Computed values

r2SCAN+rVV10 gives InIrZrMg (space group F$\bar{4}$3m) a volume of 17.8 A^3/atom.
PET-MAD-S 1.6 (machine-learned potential) predicts that ordered Cd$_{0.75}$Mg$_{0.125}$Zn$_{0.125}$S$_{0.75}$Se$_{0.25}$ (space group Fmm2) (+2.4% biaxial strain in the (010) plane) has a volume of 25.6 A^3/atom.
HSE gives BiCsSSe (space group R3m) (-1.6% biaxial strain in the (0001) plane) a volume of 31.6 A^3/atom.
r²SCAN gives Sc3ZnS (space group Cmcm) a volume of 20.0 A^3/atom.
rVV10 predicts that V2Se3 (space group C2/m) (-0.8% uniaxial strain along [010]) has a volume of 20.1 A^3/atom.
GGA-PBEsol predicts that MoTa$_5$ (space group Cmmm) (at 12 GPa) has a volume of 16.3 A^3/atom.
r²SCAN gives RuMo$_2$Nb$_3$ (space group Cmmm) (-0.75% biaxial strain in the (001) plane) a volume of 16.2 A^3/atom.
HSE gives Sc$_4$CSeS$_2$ (space group P$\bar{1}$) (-2.4% biaxial strain in the (001) plane) a volume of 16.4 A^3/atom.
OFR2 predicts that Lu3SnC (space group Pm-3m) has a volume of 20.7 A^3/atom.
SevenNet-0 (machine-learned potential) predicts that FeAl (space group Pnma) has a volume of 12.4 A^3/atom. Experimentally, FeAl (Pm-3m) has a volume of 12.32 Å³/atom (diffraction).
DFT-LDA gives KAlO$_2$ (potassium aluminate) (space group Pbca) a volume of 13.5 A^3/atom. In experiments on KAlO2 (Pbca), the volume is 14.35 Å³/atom (diffraction).
rVV10 gives SnSc6Te10 (space group R-3m) (+3% biaxial strain in the (0001) plane) a volume of 32.3 A^3/atom.